Computed values

| crystal | space group | case | theory | result | observed |
|---|---|---|---|---|---|
| stishovite (O₂Si) | P4₂/mnm, No. 136 | substitutional nitrogen impurity at the oxygen site (NO), substituted fraction x = 1/16 | DFT (PBEsol) | unit-cell parameter a 4.204 angstrom; c lattice constant 2.693 angstrom; average bond length at the dopant site (3 nearest neighbors) 1.804 angstrom; relative change in mean atomic volume 0.864 % | - |
| Al₄BaHf | F4̄3m, No. 216 | substitutional zirconium impurity at the hafnium site (ZrHf), substituted fraction x = 1/4 | DFT (PBE) | unit-cell parameter a 7.991 angstrom; average bond length at the dopant site (16 nearest neighbors) 3.351 angstrom; relative change in mean atomic volume 0.186 % | - |
| Ag₂Th | P6/mmm, No. 191 | - | DFT (r2SCAN) | unit-cell parameter a 4.872 angstrom; c lattice constant 3.339 angstrom; crystal density 10.83 g cm⁻³; average nearest-neighbor distance 2.965 angstrom; shortest interatomic distance 2.813 angstrom | a = 4.837, c = 3.354 Å (diffraction) |
| IrAl3 | Pm-3m | - | DFT (PBEsol) | unit-cell parameter a 3.846 angstrom | - |
| ordered Ga₀.₂₅Al₀.₇₅P₀.₅As₀.₅ | Pm, No. 6 | substitutional silicon impurity at the arsenic site (SiAs) (next to 4 Al), dopant: Si, 12.5% | DFT (r2SCAN) | unit-cell parameter a 6.828 angstrom; unit cell dimension b 3.921 angstrom; c lattice constant 6.869 angstrom; average bond length at the dopant site (4 nearest neighbors) 2.418 angstrom; relative change in mean atomic volume 0.126 % | - |
| CdZnTe2 | R3m | - | DFT (PBE) | unit-cell parameter a 4.518 angstrom; c lattice constant 22.25 angstrom | - |
| rhombohedral BaO₃Ti | R3m, No. 160 | substitutional nitrogen impurity at the oxygen site (NO), dopant: N, 16.7% | DFT (PBE) | unit-cell parameter a 5.772 angstrom; c lattice constant 7.098 angstrom; average distance from the dopant site to its nearest neighbor 2.058 angstrom; relative change in mean atomic volume 1.044 % | - |
| CdPb₂Sn₃Te₆ | P4/mmm, No. 123 | - | DFT (PBEsol) | unit-cell parameter a 4.463 angstrom; c lattice constant 18.83 angstrom | - |
| AuSe | C2/m, No. 12 | - | DFT (PBEsol) | unit-cell parameter a 7.747 angstrom; unit cell dimension b 3.733 angstrom; c lattice constant 6.471 angstrom; crystal density 10.42 g cm⁻³; average nearest-neighbor distance 2.466 angstrom; cell angle beta (conventional cell) 109.9 degrees | a = 8.355, b = 3.663, c = 6.262 Å (X-ray diffraction, on the paper's own axes) |
| anatase O₂Ti | I4₁/amd, No. 141 | substitutional nitrogen impurity at the oxygen site (NO), biaxial ε∥ = +2.4% on (001), 5% N | DFT (PBE) | unit-cell parameter a 3.894 angstrom; c lattice constant 9.414 angstrom; average bond length at the dopant site (3 nearest neighbors) 2.017 angstrom; relative change in mean atomic volume 0.252 % | - |
| ε-OTi | - | - | DFT (LDA) | unit-cell parameter a 4.923 angstrom; c lattice constant 2.812 angstrom; crystal density 5.391 g cm⁻³; average nearest-neighbor distance 1.985 angstrom; shortest interatomic distance 1.945 angstrom | a = 4.994, c = 2.877 Å (single crystal, X-ray diffraction); OTi (phase not stated): density = 4.93 g/cm³ |
| ordered Sn₀.₁₂₅Si₀.₈₇₅ | P4̄m2, No. 115 | - | DFT (PBE) | unit-cell parameter a 3.966 angstrom; c lattice constant 11.27 angstrom | - |